Simulation summary

r2SCAN+U shifted to the HSE06 gap run on hematite (iron(III) oxide) finished: refractive index at long wavelengths = 2.36, electronic permittivity = 5.58, refractive index at 589 nm = 2.51, birefringence at long wavelengths = 0.126, birefringence at 589 nm = 0.159, Abbe number = 12; vs experiment: refractive index = 3.05 (α, at 500 nm, interference layer reflectometry), electronic permittivity = 6.7 (single crystal, along c, infrared reflectivity), size of the birefringence = 0.28 (haematite, at 589 nm)
r2SCAN+rVV10 shifted to the HSE06 gap run on triclinic C22H24N6O12Zn2 (P-1) finished: refractive index at long wavelengths = 1.72, electronic permittivity = 2.96, refractive index at 589 nm = 1.75, birefringence at long wavelengths = 0.309, birefringence at 589 nm = 0.341, Abbe number = 30
r2SCAN shifted to the HSE06 gap run on orthorhombic La3BO3N2 (Pnma) finished: refractive index at long wavelengths = 2.23, electronic permittivity = 4.97, refractive index at 589 nm = 2.31, birefringence at long wavelengths = 0.065, birefringence at 589 nm = 0.092, onset of direct absorption at 1 per μm = 3.17 eV
r2SCAN+U shifted to the HSE06 gap run on LaCoB5O10 (P21/c) finished: refractive index at long wavelengths = 1.76, electronic permittivity = 3.11, refractive index at 589 nm = 1.78, birefringence at long wavelengths = 0.041, birefringence at 589 nm = 0.043, Abbe number = 66
r2SCAN+rVV10 shifted to the HSE06 gap run on triclinic AgCuCl6 (P-1) finished: refractive index at long wavelengths = 2.23, electronic permittivity = 4.97, birefringence at long wavelengths = 1.140, birefringence at 589 nm = 1.916, onset of direct absorption at 1 per μm = 1.67 eV, calculated onset above band gap = 0.05 eV
r2SCAN shifted to the HSE06 gap run on monoclinic NaTl2YF6 (C2/m) finished: refractive index at long wavelengths = 1.70, electronic permittivity = 2.89, refractive index at 589 nm = 1.73, birefringence at long wavelengths = 0.004, birefringence at 589 nm = 0.005, Abbe number = 35
r2SCAN shifted to the HSE06 gap + SOC run on trigonal BaPb2Cl6 (P-31m) finished: refractive index at long wavelengths = 1.88, electronic permittivity = 3.54, refractive index at 589 nm = 1.94, birefringence at long wavelengths = 0.039, birefringence at 589 nm = 0.043, Abbe number = 20
r2SCAN shifted to the HSE06 gap run on orthorhombic EuSbO2I (Cmcm) finished: refractive index at long wavelengths = 2.18, electronic permittivity = 4.77, refractive index at 589 nm = 2.38, birefringence at long wavelengths = 0.060, birefringence at 589 nm = 0.066, onset of direct absorption at 1 per μm = 2.26 eV
r2SCAN shifted to the HSE06 gap run on Lu3CuO6 (P-1) finished: refractive index at long wavelengths = 2.28, electronic permittivity = 5.20, refractive index at 589 nm = 2.54, birefringence at long wavelengths = 0.456, birefringence at 589 nm = 0.694, onset of direct absorption at 1 per μm = 2.36 eV
r2SCAN shifted to the HSE06 gap run on KGd(SO4)2 (P-1) finished: refractive index at long wavelengths = 1.59, electronic permittivity = 2.54, refractive index at 589 nm = 1.60, birefringence at long wavelengths = 0.020, birefringence at 589 nm = 0.021, Abbe number = 97
r2SCAN+rVV10 shifted to the HSE06 gap run on monoclinic K4CuAgSb2 (C2/m) finished: refractive index at long wavelengths = 2.59, electronic permittivity = 6.72, refractive index at 589 nm = 3.24, birefringence at long wavelengths = 0.443, birefringence at 589 nm = 0.756, onset of direct absorption at 1 per μm = 2.20 eV
r2SCAN shifted to the HSE06 gap run on monoclinic Dy2CuB8O16 (P21/c) finished: refractive index at long wavelengths = 1.66, electronic permittivity = 2.76, refractive index at 589 nm = 1.67, birefringence at long wavelengths = 0.072, birefringence at 589 nm = 0.077, Abbe number = 81